DFT results

compound; space group; case; theory; remark; heat of formation [eV per atom]; observed
IrGeP; Pmn21; -; GAM; -; -0.28; -
CrZrTaC3; Imm2, no. 44; -; rVV10; doubtful: it includes the strain energy of another functional's geometry; -0.35; -
CuAg2InTiSe4; P-42m, no. 111; -; DFT-LDA; -; -0.35; -
Sc3Au2Zn4; C2/m; -; optB86b-vdW; doubtful: it includes the strain energy of another functional's geometry; -0.55; -
HfZr2Ru3Co3Al3; Imm2, no. 44; -; PET-OMat-S (machine-learned potential); -; -0.64; -
BeAg2SnS4; I-4; -; r²SCAN+D3(BJ); doubtful: it includes the strain energy of another functional's geometry; -0.60; -
La3Ag3Ga6AlIn2; F222, no. 22; -; r2SCAN meta-GGA; -; -0.57; -
CsTlTeSe2; C2/m, no. 12; -; r2SCAN meta-GGA; -; -0.63; -
SrMg2Rh; R3m, no. 160; -; r²SCAN-L; doubtful: it includes the strain energy of another functional's geometry; -0.25; -
LaTa2Fe3; P4/mmm, no. 123; -; r²SCAN+rVV10; doubtful: a missing or small moment may come from starting with too little spin, or none; 0.22; -
Co3Pd2Ni3; P3m1, no. 156; -; DFT-LDA; doubtful: it includes the strain energy of another functional's geometry; 0.11; -
Ta4IrRhNi16; P-1; -; BLYP; doubtful: it includes the strain energy of another functional's geometry; -0.23; -
Y4RuIr2; R-3m, no. 166; -; r2SCAN meta-GGA; -; -0.71; -
LaCoPdP2; P4/nmm, no. 129; -; TM; doubtful: it includes the strain energy of another functional's geometry; -1.09; -
Zn2Al3; P-3m1, no. 164; -; rMS-RPBEl; doubtful: it includes the strain energy of another functional's geometry; 0.04; -
LaIr2Ga2; P4/nmm, no. 129; -; BLYP; doubtful: it includes the strain energy of another functional's geometry; -0.71; -
AgCdGaTe2Se; Cc, no. 9; -; r2SCAN meta-GGA; -; -0.46; -
ZrPtNi4; F-43m; -; DFT-LDA; -; -0.55; -
Cu2GeSe3; Cmc21, no. 36; -; DFT (PBEsol); -; -0.21; Cu2GeSe3 (Cc): formation enthalpy -173.9 kJ/mol, or -0.3004 eV/atom (powder, 298 K, EMF with a solid Cu+ electrolyte)
SrIn2SnO6; R-3; -; MACE-MPA-0 (machine-learned potential); -; -2.04; -
Mg3PtGa3Ge2; P-62m, no. 189; -; TPSS; -; -0.38; -
Li2ThBr6; P-31m, no. 162; nanosheet, 1 layer; MACE-MPA-0+D3(BJ) (machine-learned potential); -; -1.89; -
In2GeS; I-42d; -; DFT-LDA; doubtful: it includes the strain energy of another functional's geometry; -0.24; -
La3Pt2NiSn3; P-62m, no. 189; -; r2SCAN meta-GGA; -; -1.02; -